Calculated properties

1. LiNO2 [Imm2]: DFT (PBEsol) V/N 10.1 Å³ per atom
2. 4H-SnS2 [P6_3mc]: PBE+D3(BJ) V/N 22.5 Å³ per atom
3. rhombohedral RuIr3Se8 [R-3]: MACE-MPA-0 (machine-learned potential) V/N 18.5 Å³ per atom
4. hexagonal ordered Hf0.25Zr0.75 [P-6m2]: DFT (PBEsol) V/N 22.3 Å³ per atom
5. orthorhombic C [Fmmm]: DFT-LDA V/N 8.7 Å³ per atom; vs expt.: volume = 8.74 Å³/atom (diffraction)
6. hexagonal ordered WGe0.5Si0.5 [P-6m2]: r2SCAN meta-GGA V/N 15.3 Å³ per atom
7. monoclinic InSc2AlN4 [P2/m]: PET-MAD-S 1.6 (machine-learned potential) V/N 10.9 Å³ per atom
8. TaMoN2 [P-3m1]: DFT (PBEsol) V/N 10.2 Å³ per atom